{"formula": "MgTe3Zn2", "sg": "Cc, No. 9", "xc": "r²SCAN+rVV10", "volume [Å³/atom]": 29.8}
{"formula": "AlPO4", "sg": "I-4", "xc": "r²SCAN+rVV10", "volume [Å³/atom]": 14.7, "experiment": "volume 12.94 Å³/atom (diffraction)"}
{"formula": "FeGe3Y3", "sg": "C2/m, No. 12", "xc": "r2SCAN meta-GGA", "volume [Å³/atom]": 21.1}
{"formula": "Hf6Mo11O48Pt", "sg": "Cm, No. 8", "xc": "r²SCAN+rVV10", "volume [Å³/atom]": 14.9}
{"formula": "C32Hf16NTi16", "sg": "Cm, No. 8", "case": "spin-paired calculation", "xc": "r2SCAN meta-GGA", "volume [Å³/atom]": 11.3}
{"formula": "O9Pr3Re2", "sg": "P-1, No. 2", "xc": "r2SCAN meta-GGA", "volume [Å³/atom]": 13.6}
{"formula": "CY", "sg": "C2/m, No. 12", "xc": "r2SCAN meta-GGA", "volume [Å³/atom]": 18.1}
{"formula": "BaCaSn", "sg": "Pnma, No. 62", "xc": "HSE06 hybrid DFT", "volume [Å³/atom]": 38.3}
{"formula": "Ag2In5Sr", "sg": "Immm, No. 71", "xc": "r2SCAN meta-GGA", "volume [Å³/atom]": 25.1}
{"formula": "B3CoMn", "sg": "Cmcm, No. 63", "xc": "r2SCAN meta-GGA", "volume [Å³/atom]": 7.7}
{"formula": "N2ScTi2", "sg": "P-3m1, No. 164", "xc": "r²SCAN+rVV10", "volume [Å³/atom]": 12.0}
{"formula": "YGe2", "sg": "Cmmm", "xc": "r2SCAN meta-GGA", "volume [Å³/atom]": 21.5}
{"formula": "CrMnZr", "sg": "Pm, No. 6", "xc": "r2SCAN meta-GGA", "volume [Å³/atom]": 16.6}
{"formula": "CuPb3Y5", "sg": "P63/mcm, No. 193", "xc": "r²SCAN+rVV10", "volume [Å³/atom]": 26.7}
{"formula": "AlAsGa2Se3", "sg": "P1, No. 1", "xc": "r2SCAN meta-GGA", "volume [Å³/atom]": 24.2}
{"formula": "marcasite FeTe2", "sg": "Pnnm, No. 58", "xc": "r²SCAN+rVV10", "volume [Å³/atom]": 20.9, "experiment": "volume 21.44 Å³/atom (diffraction)"}
{"formula": "stannite-type CuGaSe4Zn2", "xc": "HSE06 hybrid DFT", "volume [Å³/atom]": 22.7}
{"formula": "AgMnP2S6", "sg": "C2, No. 5", "xc": "r²SCAN+rVV10", "volume [Å³/atom]": 20.6}
{"formula": "B2Ir3Sc", "sg": "P6/mmm, No. 191", "xc": "r2SCAN meta-GGA", "volume [Å³/atom]": 12.8}
{"formula": "chalcopyrite CuGaS2", "sg": "I-42d, No. 122", "xc": "r2SCAN meta-GGA", "volume [Å³/atom]": 18.6, "experiment": "volume 18.75 Å³/atom (diffraction)"}
{"formula": "NaCl-type SSr", "xc": "r²SCAN+rVV10", "volume [Å³/atom]": 27.2, "experiment": "volume 27.26 Å³/atom (diffraction)"}
{"formula": "Bi2Ge2Se5", "sg": "P-3m1", "xc": "vdW-DF-cx", "volume [Å³/atom]": 25.4}
{"formula": "BiMoO4", "sg": "Pnna, No. 52", "xc": "r2SCAN meta-GGA", "volume [Å³/atom]": 13.5}
{"formula": "Dy3Se2Sn", "sg": "Immm, No. 71", "xc": "r²SCAN+rVV10", "volume [Å³/atom]": 25.5}
{"formula": "C2Cl5Sc4", "sg": "C2/m, No. 12", "xc": "r²SCAN+rVV10", "volume [Å³/atom]": 18.9}
{"formula": "B2Na2O10TeY2", "sg": "P21/c, No. 14", "xc": "r2SCAN meta-GGA", "volume [Å³/atom]": 12.1, "experiment": "volume 12.00 Å³/atom (293 K, diffraction)"}
{"formula": "Bi3Nb12O36Sc", "sg": "Cm, No. 8", "xc": "r²SCANh", "volume [Å³/atom]": 12.5}
{"formula": "Ca23O32VZr4", "sg": "Cmmm, No. 65", "xc": "r²SCAN0", "volume [Å³/atom]": 14.2}
{"formula": "Be35CoSe36", "sg": "P1, No. 1", "xc": "r2SCAN meta-GGA", "volume [Å³/atom]": 18.2}
{"formula": "Ba15GeO48Ti12Zr4", "sg": "R3m, No. 160", "case": "spin-paired calculation", "xc": "HSE06 hybrid DFT", "volume [Å³/atom]": 13.4}
{"formula": "Ge7Nb10", "sg": "P-31m, No. 162", "xc": "r2SCAN meta-GGA", "volume [Å³/atom]": 16.7}
{"formula": "Mn2Al", "sg": "I4/mmm", "case": "no spin", "xc": "r²SCAN+rVV10", "volume [Å³/atom]": 11.2}